crystal, symmetry, case, method, remark, result, experiment
Ba3W2O9, R-3c, -, PBE0, -, calculated width of the largest electronic gap close to EF 5.798 eV; calculated ε(lowest unoccupied) − ε(highest occupied) 5.798 eV, -
CdAs2, I4_122, "substitutional Li on the As site (Li_As), 1-in-16 replacement", DFT-HSE06, -, calculated width of the largest electronic gap close to EF 0.726 eV; calculated ε(lowest unoccupied) − ε(highest occupied) 0.726 eV, undoped CdAs2 (I4122): band gap = 1.0 eV (298 K)
GeSiN2O, Pc, "S substituting for N (site 1 of 4), 1 in 16", DFT-HSE06, -, calculated width of the largest electronic gap close to EF 2.320 eV; calculated ε(lowest unoccupied) − ε(highest occupied) 1.242 eV; total magnetization of the cell 1 μB; max. atomic spin moment ms 0.187 μB, -
Rb3K3Pd3SiC5, P3, far pair, LC-ωPBE, -, calculated width of the largest electronic gap close to EF 5.634 eV; calculated ε(lowest unoccupied) − ε(highest occupied) 5.634 eV, -
MnBi2S4, I4_1/amd, "substitutional Cr on the Mn site (Cr_Mn), 1-in-4 replacement", DFT-HSE06, doubtful, calculated width of the largest electronic gap close to EF 1.071 eV, -
KCuHfS3, Cmcm, "neutral Cu vacancy, 36-atom cell", DFT-HSE06, -, calculated width of the largest electronic gap close to EF 1.583 eV; calculated ε(lowest unoccupied) − ε(highest occupied) 0.000 eV, "KCuHfS3 (Cmcm): optical gap = 1.7 eV (roughly, at an unstated temperature, by diffuse reflectance, on a powder)"
Si4Ge3Sn, C2, -, DFT-HSE06, -, calculated width of the largest electronic gap close to EF 0.443 eV; calculated ε(lowest unoccupied) − ε(highest occupied) 0.443 eV, -
wurtsalt ZnZrN2, -, -, HISS, -, calculated width of the largest electronic gap close to EF 3.832 eV; calculated ε(lowest unoccupied) − ε(highest occupied) 3.832 eV, -
Sr2CeO4, Pbam, "Pb substituting for Sr, 1 in 8", DD-r²SCANH, -, calculated width of the largest electronic gap close to EF 4.444 eV; calculated ε(lowest unoccupied) − ε(highest occupied) 4.444 eV, -
MgVO3, Cmcm, -, HISS, -, calculated width of the largest electronic gap close to EF 5.408 eV; calculated ε(lowest unoccupied) − ε(highest occupied) 5.408 eV; max. atomic spin moment ms 0.789 μB, -
AuCr4GaS8, F-43m, -, HSE12, not the ground state, calculated width of the largest electronic gap close to EF 1.098 eV; calculated ε(lowest unoccupied) − ε(highest occupied) 1.098 eV; max. atomic spin moment ms 2.992 μB, -
SrCu2O2, I4_1/amd, "substitutional Pt on the Cu site (Pt_Cu), 1-in-12 replacement", DFT-HSE06, -, calculated width of the largest electronic gap close to EF 1.484 eV; calculated ε(lowest unoccupied) − ε(highest occupied) 0.830 eV; total magnetization of the cell 1 μB; max. atomic spin moment ms 0.269 μB, "undoped SrCu2O2 (tetragonal, I41/amd): optical gap = 3.3 eV (direct, approximate)"